Simulation summary

Calculations on K2CN2 in C2/m with DFT (PBEsol) yield an electron effective mass of 0.72 electron masses.

With r2SCAN meta-GGA, we obtain for Sr2CuP2O8 in C2/m a lattice constant a of 11.54 Å, a lattice constant b of 5.081 Å, a lattice constant c of 6.580 Å, a density of 3.848 g/cm³, a mean distance to the nearest neighbour of 1.710 Å and a β of the conventional cell of 106.5 °. Measurements on it find a = 11.515, b = 5.075, c = 6.574 Å (on the paper's own axes).

With MACE-MPA-0 (machine-learned potential), we obtain for InLaS2 in R-3m a formation energy of -0.7 eV per atom.

With PET-OMat-S (machine-learned potential), we obtain for Pb3Cd3S2Te4 in P4mm a volume of 30 Å³ per atom.

Calculations on Cd2SeTe in P-4m2 with Stillinger-Weber (force field) yield a volume of 31 Å³ per atom.

With MACE-MPA-0 (machine-learned potential), we obtain for Co2MnNi6 in C2/m a lowest optical phonon at the zone centre (negative if imaginary) of 124.6 cm⁻¹.

Calculations on C10H6Tl2F4N4 in C2/m (P = 4 GPa) with PBEsol+D3(BJ) yield an electron effective mass of 1.35 electron masses.

With DFT (PBEsol), we obtain for WCo3 in Pm-3n (moments aligned ferromagnetically) a formation energy of 0.1 eV per atom.

With vdW-DF-cx, we obtain for Ba4SbTe2I in I4/mmm an elastic constant C33 of 71.34 GPa, an elastic constant C44 of 8.99 GPa, a Poisson's ratio (Hill average) of 0.269, a longitudinal speed of sound in a polycrystal of 3.223 km/s, a transverse speed of sound in a polycrystal of 1.812 km/s and an elastic Debye temperature of 171.7 K.

With HSE06 hybrid DFT, we obtain for Sn4PbTe5 in I4/mmm a calculated smallest direct gap of 0.412 eV.

Calculations on C16H6F4N2O2 in P2_1/c with HSE06+D3(BJ) yield a calculated smallest direct gap of 1.692 eV and a hole mass (harmonic mean over directions) of 7.013 m_e.

Calculations on LaPdZn2Si in Imm2 with mBEEF (remark: doubtful: it includes the strain energy of another functional's geometry) yield a formation energy of -0.6 eV per atom.

Calculations on Fe2Al3 in P-3m1 with DFT (PBEsol) (remark: not the ground state) yield a density of states within about 0.2 eV of the Fermi level of 0.882 states/eV per atom, a spin polarisation near the Fermi level of -53.58 %, a shear modulus (Hill average) of 58.33 GPa, a Young's modulus (Hill average) of 150.6 GPa, an elastic constant C11 of 202.1 GPa and an elastic constant C12 of 115.6 GPa.

Calculations on V4PbC2As in P-6m2 (in the unit cell of V4GaC2As) with r²SCAN-L yield a density of states within about 0.2 eV of the Fermi level of 0.634 states/eV per atom.

With DFT (PBEsol), we obtain for KLiZnTe2 in I-4m2 a shear modulus (Hill average) of 11.19 GPa, a Young's modulus (Hill average) of 28.99 GPa, an elastic constant C11 of 56.65 GPa, an elastic constant C12 of 6.69 GPa and an elastic constant C13 of 11.79 GPa.

With r2SCAN meta-GGA, we obtain for Rb2SI4 in I4/mmm (remark: doubtful) a hole mass (harmonic mean over directions) of 4.036 m_e.

Calculations on CrSbO4 in Cmmm with WC yield a density of states within about 0.2 eV of the Fermi level of 0.071 states/eV per atom, a spin polarisation near the Fermi level of 83.82 % and a largest spin moment on one atom of 2.649 μB.

Calculations on Ca5B3O9F in Cm (applied [100]–[010] shear of +4.5%) with HSE06 hybrid DFT yield a calculated band gap of 6.0 eV.

With SevenNet-0 (machine-learned potential), we obtain for CoCu11 in C2/m (biaxially strained by +4.5% in the (010) plane) an energy relative to the unstrained cell of 26.61 meV/atom and a mean in-plane stress, positive in tension of 8.023 GPa.

Calculations on Be2Mg3Se2Te3 in R3m (biaxially strained by -1% in the (0001) plane) with DFT (PBEsol) yield a volume of 26 Å³ per atom.

Calculations on Sb2AlP2As in I4/mmm with DFT (PBEsol) yield an elastic constant C44 of 33.23 GPa, a Poisson's ratio (Hill average) of 0.246, a longitudinal speed of sound in a polycrystal of 5.329 km/s, a transverse speed of sound in a polycrystal of 3.093 km/s and an elastic Debye temperature of 373.9 K.

With B1WC, we obtain for Sc2O3 in P63mc (at 12 GPa) a calculated band gap of 3.0 eV. When Sc2O3 (Ia-3) at ambient pressure is measured, the band gap is 6.0 eV (approximate).

With DFT (PBEsol), we obtain for Mg3WCu12 in P4/mmm a volume of 13 Å³ per atom.

With r2SCAN meta-GGA, we obtain for Cs2InBiBr6 in Fm-3m (biaxially strained by +1% in the (001) plane) a hole mass (harmonic mean over directions) of 0.093 m_e, an energy relative to the unstrained cell of 0.922 meV/atom and a mean in-plane stress, positive in tension of 0.403 GPa.

Calculations on ZrTeSe4 in C2/m (biaxially strained by +3% in the (100) plane) with r²SCAN+D3(BJ) yield an electron effective mass of 0.13 electron masses.

Calculations on BaAuZn2Pb in I4mm with DFT (PBEsol) yield an elastic constant C33 of 79.12 GPa, an elastic constant C44 of 21.28 GPa, a Poisson's ratio (Hill average) of 0.334, a longitudinal speed of sound in a polycrystal of 3.036 km/s, a transverse speed of sound in a polycrystal of 1.515 km/s and an elastic Debye temperature of 174.8 K.

With r²SCAN-L, we obtain for RuFeIr4 in Pmmm a magnetic moment of 0.4 μB per atom.

Calculations on FePd5 in P4/mmm with WC yield a magnetic moment of 0.7 μB per atom.

Calculations on Ti4CoCu in P4/mmm (biaxially strained by +1% in the (110) plane) with AM05 yield a magnetic moment of 0.0 μB per atom.

With LDA+U, we obtain for SrCa4Mg in P4/mmm a volume of 37 Å³ per atom.

With BEEF-vdW, we obtain for β-WB (-1.6% uniaxial deformation along [010]) a density of states within about 0.2 eV of the Fermi level of 0.399 states/eV per atom, a mean Fermi velocity of 6.469 10⁵ m/s, an energy relative to the unstrained cell of 3.050 meV/atom and a uniaxial stress, positive in tension of -6.261 GPa.

With r2SCAN meta-GGA, we obtain for Ti3GeN2 in P6_3/mmc ((11-20) plane strained biaxially by -2.25%, remaining dimensions unchanged) a density of states within about 0.4 eV of the Fermi level of 0.410 states/eV per atom, an energy relative to the unstrained cell of 20.14 meV/atom and a mean in-plane stress, positive in tension of -12.88 GPa.